rhombohedral AgPdLaMg (R3m, rhombohedral), (11-20) slab, 7.0 Å film by r²SCAN → E_vac − E_F 3.44 eV
monoclinic Ba2GeSe4 (P2_1/m, monoclinic) by HSE → calculated widest gap in the density of states around E_F 2.428 eV, calculated E_LUMO − E_HOMO 2.428 eV
monoclinic Hf2BaO5 (C2/m, monoclinic), point defect P_O (site 5 of 8), 1 in 30 by r2SCAN+D3(BJ)-ATM → total magnetic moment per cell 1 μB, maximum spin magnetic moment on a single atom 0.501 μB
β-Cr2N (P-31m), Al substituting for Cr, 1 in 18 by HSE (remark: doubtful: the cell isn't fully relaxed) → substitutional energy -1.37 eV
L12 AlPt3, (311) slab, 7.0 Å film by r²SCAN → mean nearest-neighbour distance 2.490 angstrom, slab thickness between the outermost nuclei 5.529 angstrom, closest atom–atom distance 2.420 angstrom
tetragonal CaBaSb (P4/nmm, tetragonal), (100) slab, 12.3 Å film by r2SCAN+SOC → E_vac − E_F 2.65 eV
AlZr3C2 MAX phase, point defect La_Zr (6-fold site), 1 in 24 by r2SCAN+SOC → electronic density of states near the Fermi level (within about 0.4 eV) 0.275 states/eV per atom
Ga4Al4TeSe3S4 (P3m1) by rev-vdW-DF2 → atomic volume 24.2 Å³ per atom
rhombohedral Ba2NF (R-3m, rhombohedral) by PBEsol+D3(BJ) → calculated E_gap 0.93 eV
orthorhombic bismuth orthovanadate (Pbcn, orthorhombic), (010) slab, 5.9 Å film by r2SCAN+rVV10 → calculated E_gap 3.09 eV
CsLiMgS2 (I-4m2), (100) surface, 6.2 Å film by HSE → surface energy per unit area 0.63 J/m^2
LiLa2SbO6 (P21/c) by HSE → length of lattice vector a 5.607 angstrom, length of lattice vector b 5.773 angstrom, unit-cell parameter c 9.714 angstrom, crystallographic density D_x 6.472 g/cm³, mean nearest-neighbour distance 2.081 angstrom, angle β between the conventional lattice vectors a and c 124.9 deg; vs measured: a = 5.62, b = 5.724 Å (powder XRD, on the paper's own axes)
orthorhombic MnCr5 (Cmmm, orthorhombic) by PET-OMat-S (machine-learned potential) → G_H 113.3 GPa, Hill-averaged Young's modulus 281.4 GPa, Poisson's ratio ν_H in the Hill approximation 0.241, longitudinal sound velocity v_l (polycrystalline) 6.618 km s⁻¹, transverse wave speed c_T in a polycrystalline solid 3.864 km s⁻¹, elastic Debye temperature θ_D 565.5 K
monoclinic VMgCaO4F (C2/c, monoclinic), point defect Ag_Ca, 1 in 4 by HSE → length of lattice vector a 6.667 angstrom, length of lattice vector b 8.952 angstrom, unit-cell parameter c 7.252 angstrom, average bond length at the dopant site (7 nearest neighbors) 2.522 angstrom, ΔV/V (per-atom volumes) -0.242 %
monoclinic AlCa2GeAs (P2_1/m, monoclinic), (010) slab, 4.2 Å film by GGA-PBEsol → surface energy per unit area 0.91 J/m^2
Ti5Cu3Al2 (P3m1), neutral Al-on-Ti antisite (site 4 of 5), 40-atom cell by r²SCAN → electronic density of states near the Fermi level (within about 0.4 eV) 0.758 states/eV per atom
orthorhombic CuPd2La2 (Immm, orthorhombic), (100) slab, 6.8 Å film by GGA-PBEsol → electronic density of states near the Fermi level (within about 0.2 eV) 0.994 states/eV per atom
orthorhombic GaInZn2Pt4 (Amm2, orthorhombic) by GGA-PBEsol → atomic volume 15.0 Å³ per atom
rhombohedral SnSi8C (R3m, rhombohedral) by PET-MAD-S 1.6 (machine-learned potential) → B_0 88 GPa
tetragonal NbTi2CN2 (I4/mmm, tetragonal), (110) slab, 8.6 Å film by r²SCAN → surface energy per unit area 1.46 J/m^2
Pd2FeO6, point defect Pt_Pd in a sheet, 1 in 8 by LDA → electronic density of states near the Fermi level (within about 0.4 eV) 0.420 states/eV per atom, degree of spin polarisation around E_F -92.03 %, total magnetic moment per cell 8.003 μB, maximum spin magnetic moment on a single atom 1.801 μB
trigonal HfP2O6ClF (P3m1, trigonal) by SCAN+rVV10 (remark: doubtful: the cell and its end members may not have kept one structure) → energy of mixing ΔE_mix (reference states: HfP2O6F2 and HfP2O6Cl2, both in space group P-3m1) -2.504 meV/atom
rhombohedral SnCdSc2O6 (R3, rhombohedral), point defect Zr_Sc (site 2 of 2), 1 in 8 by r2SCAN+D3(BJ) → substitutional energy 1.51 eV
rhombohedral AlGa6As6Sb (R3m, rhombohedral), neutral point defect Sb_i, 42-atom cell, from the pure elements by OFR2 (remark: doubtful: it includes the strain energy of another functional's geometry) → ΔE_f 3.94 eV